First-principles data

B8 beryllium selenide was studied in PET-OMat-S+D3(BJ) (machine-learned potential), where its volume equals 14.2 Å³ per atom. Within DFT (r2SCAN), ordered YTa0.5Nb0.5O4 [P-1, triclinic] is found to have a volume of 12.3 Å³ per atom. Within hybrid DFT (HSE06), Al3BAs3Sb [Amm2, orthorhombic] (uniaxially strained by -1% along [001]) is found to have a volume of 21.7 Å³ per atom. Within DFT (r2SCAN), B7N3P3As [Imm2, orthorhombic] (at 4 GPa) is found to have a volume of 9.1 Å³ per atom. Within hybrid DFT (HSE06), HfPdCuIn [F-43m, cubic] is found to have a volume of 16.9 Å³ per atom. Within DFT (PBEsol), TiWRu3Co2Ni [I2_12_12_1, orthorhombic] (at 8 GPa) is found to have a volume of 12.2 Å³ per atom. As measured, YbCl2 (Pbca) has a volume of 25.61 Å³/atom (diffraction). Within HSE06+D3, ytterbium(II) chloride (YbCl2) [P-3m1, trigonal] is found to have a volume of 27.4 Å³ per atom. Pt4Ag3Sn [I4/mmm] was studied in DFT (r2SCAN), where its volume equals 16.5 Å³ per atom. Within MACE-MPA-0 (machine-learned potential), Ba3Lu2S6 [I4/mmm] is found to have a volume of 29.7 Å³ per atom. Within DFT (r2SCAN), half-Heusler MgPtSn is found to have a volume of 20.8 Å³ per atom. BaMgAg2Ta2O8 [P-3, trigonal] was studied in DFT (r2SCAN), where its volume equals 14.7 Å³ per atom. Within AM05, BaPb3S4 [Cmmm, orthorhombic] is found to have a volume of 27.9 Å³ per atom. Ti2MoS2Se4 [P3m1, trigonal] was studied in vdW-DF2, where its volume equals 23.7 Å³ per atom. Within DFT (r2SCAN), PdCuIn2 [P-6m2, hexagonal] is found to have a volume of 18.0 Å³ per atom. HfZr6N7 [R-3m, rhombohedral] (at 6 GPa) was studied in PET-OMat-S (machine-learned potential), where its volume equals 11.8 Å³ per atom. Pd3In2Sn3 [R-3m, rhombohedral] was studied in PET-OMAD-S (machine-learned potential), where its volume equals 20.0 Å³ per atom. Within WC, CsIF2 [P6_3/mmc, hexagonal] is found to have a volume of 33.0 Å³ per atom. Experiment gives InAs (F-43m) a volume of 27.79 Å³/atom (diffraction). Within MS1, rock-salt InAs [Fm-3m] is found to have a volume of 22.9 Å³ per atom. Tl2LiTiCl6 [P-3m1, trigonal] was studied in DFT (PBEsol), where its volume equals 24.4 Å³ per atom. Within rVV10, hcp Kr [P63/mmc] (at 1.5 GPa) is found to have a volume of 35.9 Å³ per atom. Ti2NbVO8 [P2/m, monoclinic] ((001) plane strained biaxially by +0.5%) was studied in DFT (r2SCAN), where its volume equals 10.8 Å³ per atom. Within hybrid DFT (HSE06), AgAl3P2Se2 [P-4m2, tetragonal] is found to have a volume of 22.6 Å³ per atom. Measurements on UNCl (P4/nmm) find a volume of 17.97 Å³/atom (diffraction). Within MACE-MPA-0 (machine-learned potential), UNCl [P4/nmm] is found to have a volume of 17.6 Å³ per atom. Within DFT (r2SCAN), ordered GaP0.375Sb0.625 [P3m1, trigonal] is found to have a volume of 25.5 Å³ per atom. Within hybrid DFT (HSE06), SrAsP [Pna2_1, orthorhombic] is found to have a volume of 29.5 Å³ per atom. Within DFT (PBEsol), Nb3Mo3PbGe [R3, rhombohedral] (uniaxially strained by +3% along [0001]) is found to have a volume of 16.8 Å³ per atom. Within r²SCAN+SOC, Au2InSn4 [R-3m] is found to have a volume of 25.5 Å³ per atom. Within MACE-MPA-0 (machine-learned potential), Hf4MoGa [P4/mcc, tetragonal] is found to have a volume of 20.1 Å³ per atom. Within MACE-MPA-0 (machine-learned potential), ordered ScTa0.5Nb0.5O4 [Pnc2, orthorhombic] ((001) plane strained biaxially by +2.4%) is found to have a volume of 12.2 Å³ per atom. Within SevenNet-0 (machine-learned potential), CaSrTi2O6 [P4/mmm] is found to have a volume of 12.0 Å³ per atom. VRu3 [I4/mmm, tetragonal] was studied in MACE-MPA-0 (machine-learned potential), where its volume equals 13.8 Å³ per atom. ZrNb2Mn [P4/mmm, tetragonal] (uniaxially strained by +1.5% along [110]) was studied in SevenNet-l3i5 (machine-learned potential), where its volume equals 18.0 Å³ per atom.